First-principles data

Crystal	Symmetry	Case	Theory	Result	experiment
Cd₂Ge₂AsP₃	No. 5	Gaᵢ center	r²SCAN, against HSE06's band edges	depth of the donor charge transition level from the CBM 0.11 eV; acceptor ionization energy 1.23 eV; deepest defect transition level, from the nearer of the VBM and CBM 0.53 eV	-
MgZn₂Te₃	No. 44	-	HSE06	computed energy gap 2.49 eV	-
CaGe	Cmcm	(010) surface	PBEsol	vacuum work function 2.21 eV	-
Mg₃ZnS₄	No. 215	-	r2SCAN	ΔH_f -1.48 eV/atom	-
Sc₅S₆	No. 12	-	r²SCAN+rVV10	ρ 3.34 g/cm3; E_hull (compound itself excluded from the hull) -31 meV per atom; E_coh 5.84 eV/atom; density of states at the Fermi energy 0.42 per eV per atom	-
Th3P4-type La₃Se₄	-	-	r²SCAN+rVV10	atomic volume 26.5 Å^3/atom	volume = 26.45 Å³/atom (diffraction)
Ge3Si13	P1	Zn on Ge's site	the study of a defect (r²SCAN, against HSE06's band edges)	formation energy of the defect with the Fermi level at mid-gap, under growth conditions that favour it 1.74 eV	-
Ti₃TcZn₂	No. 123	-	r2SCAN	ΔH_f -0.39 eV/atom	-